First-principles data

Crystal & Symmetry & System & observed & Theory & Remark & Calculated band gap E$_{g}$ [eV] \\
\hline
beta-Ga2Se3 & Cc & -0.75% biaxial strain in the (001) plane & unstrained Ga2Se3 (β, Cc): band gap = 1.98 eV (300 K, electrical) & HSE06@PBE & - & 2.0 \\
LiTaO$_{3}$ & #127 & - & LiTaO3 (R3c): band gap = 4.7 eV & GW (G0W0 from PBE) & - & 3.6 \\
MoCrS$_{2}$Se$_{2}$ & #156 & - & - & GW (G0W0 from PBEsol) & - & 0.7 \\
AlB2-type YB$_{2}$ & - & uniaxial strain ∥ [1-100]: -1.5% & unstrained YB2 (P6/mmm): band gap = 0 eV (metallic, no gap) & optB88-vdW & - & 0.0 \\
Zn4S3Te & Cm & at 6 GPa & - & HSE06@PBE & - & 1.9 \\
GeO & - & 2D slab & - & rSCAN & - & 2.6 \\
ordered W$_{0.5}$Mo$_{0.5}$S$_{1.75}$Se$_{0.25}$ & #8 & ε = +1% along [001], all other strain components zero & - & GFN1-xTB (tight binding) & - & 1.7 \\
FeSi-type OsSi & P213 & - & band gap = 0.34 eV (cubic) & GW (G0W0 from PBE) & - & 0.8 \\
Sc$_{2}$Se$_{2}$Te & - & 2D slab, biaxially strained in plane by -0.75% & - & PBE & - & 0.5 \\
2H-SnS$_{2}$ & #164 & - & band gap = 2.22 eV (CdI2 type, single crystal, 300 K, indirect, allowed transitions, optical absorption) & GW (G0W0 from PBE) & - & 2.1 \\
KLaTiO4 & P4/nmm & - & band gap = 4.09 eV (powder) & TPSS & - & 2.5 \\
In$_{4}$PbSiP$_{4}$ & #38 & - & - & PBEsol & - & 0.0 \\
K$_{2}$PbO$_{3}$ & #63 & - & - & PBE & - & 0.8 \\
Nb$_{3}$CO$_{2}$ & #164 & - & - & PBEsol & - & 0.0 \\
ordered W$_{0.5}$Mo$_{0.5}$SeTe & #187 & - & - & GW (G0W0 from LDA) & doubtful & 1.1 \\
ordered GeS$_{0.5}$Se$_{0.5}$ & #26 & -1.5% isotropic strain within the (001) plane & unstrained GeS0.5Se0.5 (alloy, Pnma): band gap = 1.28 eV (optical absorption) & PBE0@PBE & - & 1.7 \\
GaSbTe$_{3}$ & - & 2D slab & - & r²SCAN & doubtful: so small a gap may close between the k-points & 0.1 \\
TaMoCo$_{2}$ & #65 & +3.6% shear deformation between [001] and [100] & - & PBEsol & - & 0.0 \\
hexagonal WO$_{3}$ & #191 & under 20 GPa pressure & WO3 (hexagonal, P6/mmm): band gap = 2.74 eV (nanostructure, UV-vis diffuse reflectance) & PBE0@PBE & - & 2.9 \\
ThPt$_{2}$Si$_{2}$ & #139 & -1.2% isotropic strain within the (100) plane & - & LAK & - & 0.0 \\
MoAg & P4/mmm & +2.4% biaxial strain in the (001) plane, other dimensions held & - & r2SCAN+rVV10 & - & 0.0 \\
Rb$_{2}$CuSbCl$_{6}$ & #164 & under 6 GPa pressure & - & HSE06+D3(BJ) & - & 3.2 \\
FeCo$_{2}$NiB$_{2}$ & #8 & +2% isotropic strain within the (010) plane & - & LDA & - & 0.0 \\
Cd$_{6}$Se$_{5}$Te & #8 & +0.75% isotropic strain within the (010) plane & - & PBE0@PBE & - & 1.7 \\
ordered AlTe$_{0.5}$Se$_{0.5}$ & #160 & - & - & optB88-vdW & - & 1.0 \\
GeSSe & - & 2D slab, biaxially strained in plane by -1% & - & HSE06+D3(BJ) & - & 0.5 \\
Hf3NbO8 & P4/mmm & - & - & r²SCAN & - & 0.0 \\
RbAuO$_{2}$ & #63 & +2.4% isotropic strain within the (001) plane & - & mBJ & - & 2.8 \\
AlBN2 & R3m & -0.5% uniaxial strain along [0001] & - & LDA & - & 3.2 \\
Bi$_{2}$FeAlO$_{6}$ & #148 & +1% isotropic strain within the (0001) plane & - & r²SCAN & - & 1.4 \\
Li$_{2}$CuTeS$_{3}$I & #8 & - & - & PBE+D3 & - & 1.1 \\
α-Sr$_{2}$VO$_{4}$ & #139 & +1.5% biaxial (110) strain at constant perpendicular cell length & Sr2VO4 (I4/mmm): band gap = 0.2 eV (film, optical conductivity) & PBEsol & - & 0.0 \\